We ran r²SCAN+rVV10 on AlCdInO₄ in R3m (under 7.5 GPa) and found that its V/N is 11.6 Å³ per atom. When Na₂NbNO₆ in R32 (under 7.5 GPa) is calculated with PBEsol, the relative volume change is -18.02 %. When EuZnSi in Immm (-0.8% isotropic strain within the (100) plane) is calculated with PBEsol, the net spin moment is 2.32 μB per atom. We ran vdW-DF-C09 on Ta₅MoN₆ in P6̄m2 (+1.2% isotropic strain within the (0001) plane) and found that its density of states within about 0.4 eV of the Fermi energy is 0.168 states/eV per atom, its strain energy is 7.349 meV/atom and its average of the two in-plane principal stresses (tension taken as positive) is 9.213 GPa. We ran rev-vdW-DF2 on alpha-SeBr (+0.8% isotropic strain within the (010) plane) and found that its strain energy is 0.240 meV/atom and its average of the two in-plane principal stresses (tension taken as positive) is 0.295 GPa. When GeSiN₂O in Cm (-1% isotropic strain within the (001) plane) is calculated with PET-OMat-S (machine-learned potential), the min. optical phonon freq. at Γ (imag. as negative) is 202.9 cm^-1. We ran PBEsol on KLiTe in P4/nmm (-1.5% biaxial strain in the (001) plane) (remark: doubtful) and found that its hole effective mass mh* harmonically averaged over directions is 0.600 m0. When chalcopyrite CuGaSe₂ is calculated with SevenNet-l3i5+D3(BJ) (machine-learned potential), the V/N is 21.7 Å³ per atom. As measured, it has a volume of 21.76 Å³/atom (293 K, diffraction). We ran PET-MAD-S 1.6 (machine-learned potential) on ZrTaN₂ in P6̄m2 (uniaxial strain ∥ [112̄0]: -2.25%, transverse dimensions constant) and found that its strain energy is 9.199 meV/atom and its uniaxial stress (tension positive) is -12.10 GPa. When Y6ScAlN8 in P2/m (+1% uniaxial strain along [100]) is calculated with PBEsol, the longest Sc–neighbour distance in the first coordination sphere is 2.345 angstrom and the mean strain normal to the load axis is -0.226 %. We ran PET-OMAD-S (machine-learned potential) on AlSc₄InN₆ in C2/m and found that its arithmetic mean of the Voigt and Reuss shear moduli is 130.9 GPa, its E_Hill is 324.2 GPa, its ν_VRH is 0.238, its speed of sound (longitudinal, polycrystalline) is 8.619 km/s, its transverse wave speed cT in a polycrystalline solid is 5.051 km/s and its elastic Debye temperature θD is 751.0 K. When MnAuSb in F4̄3m is calculated with vdW-DF-cx (remark: not the ground state), the density of states within about 0.2 eV of the Fermi energy is 0.462 states/eV per atom, the mean magnitude of the group velocity on the Fermi surface is 4.291 10⁵ m/s, the spin polarization ratio near the Fermi energy is -39.32 % and the highest spin moment of any atom is 4.283 Bohr magnetons. Experiment gives MnAuSb (F-43m) an ordered moment of 4.2 μB (for Mn). We ran PBEsol on hexagonal MoP and found that its cell parameter a is 3.208 angstrom, its c-axis lattice parameter is 3.174 angstrom, its ρ is 7.450 g/cc and its mean nearest-neighbour (NN) spacing is 2.439 angstrom. As measured, it has a = 3.23 Å (hP2) and a density of 7.34 g/cm³. We ran PBE0 on CdMnSe₂ in Pm (+3% isotropic strain within the (100) plane) and found that its highest spin moment of any atom is 4.499 Bohr magnetons. When Mo₆GaAs in Pm3̄ (-2% isotropic strain within the (001) plane) is calculated with PBE, the V/N is 14.9 Å³ per atom. When TaW3Se8 in Imm2 is calculated with GFN1-xTB (tight binding) (remark: without LO-TO splitting), the top zone-centre optical mode is 304 cm^-1. When brownmillerite Sr2In2O5 in Ima2 (+1.6% uniaxial strain along [100]) is calculated with r2SCAN, the me* is 0.32 m0. We ran PBEsol on AgInSn₂ in P6̄m2 and found that its V/N is 25.4 Å³ per atom. When SnS₂ in Fm3̄m is calculated with PW91, the density of states within about 0.2 eV of the Fermi energy is 1.034 states/eV per atom. When Bi₂InGaO₆ in P6̄m2 (under 6 GPa) is calculated with HSE06@PBE, the computed bandgap energy is 2.27 eV. When SiSn in Pmma (-1.6% isotropic strain within the (001) plane) is calculated with PBEsol, the V/N is 26.1 Å³ per atom. When SrTiO₃ in R3m (using the BaTiO₃ cell parameters) is calculated with PBEsol, the εs is 66.9. As measured, unstrained SrTiO3 (Pm-3m) has a static permittivity of 310 (300 K, at 10-1000 GHz). We ran PBE0+D3(BJ)-ATM on Sc₅GaN₆ in C2/m (using the Sc₅InN₆ cell parameters) and found that its computed smallest valence-to-conduction band gap at the same k-point is 2.549 eV. We ran r2SCAN on a nanosheet of CPH₆F (remark: doubtful) and found that its ionisation energy is 6.70 eV. When BiFeO₃ in R3m is calculated with PBE, the net spin moment is 0.68 μB per atom. Measurements on BiFeO3 (perovskite) find a saturation moment per atom of 0.01 μB (in a saturating field, 5 K, weak ferromagnetism of canted antiferromagnet, epitaxial film, SQUID magnetometry). When Sn₄Ge₃Si₅ in Cm (+3% isotropic strain within the (100) plane) is calculated with PBEsol, the V/N is 27.4 Å³ per atom. When a nanosheet of In₂Sb₂STe₅ (using the Bi₂Sb₂STe₅ cell parameters) is calculated with r²SCAN+D3(BJ) (remark: doubtful), the E_vac − E_CBM is 4.95 eV. When InGaNAs in P3m1 is calculated with PBE+D3, the bulk modulus K is 84 GPa. We ran PBE+D3(BJ) on NbMo₃Se₈ in Pm and found that its E_form is -0.61 eV atom⁻¹. When CaH12O6Br2 in P321 (-0.5% uniaxial strain along [0001]) is calculated with PBEsol, the V/N is 10.3 Å³ per atom. Measurements on unstrained CaH12O6Br2 (P321) find a volume of 11.04 Å³/atom (diffraction). We ran HSE06@PBE on InGa2AlO6 in Cm (+1.5% biaxial strain in the (010) plane) and found that its computed bandgap energy is 3.41 eV. We ran PET-OMat-S (machine-learned potential) on ilmenite-type MnNiO₃ in R3̄ (+1.6% isotropic strain within the (0001) plane) and found that its strain energy is 4.936 meV/atom and its average of the two in-plane principal stresses (tension taken as positive) is 4.936 GPa.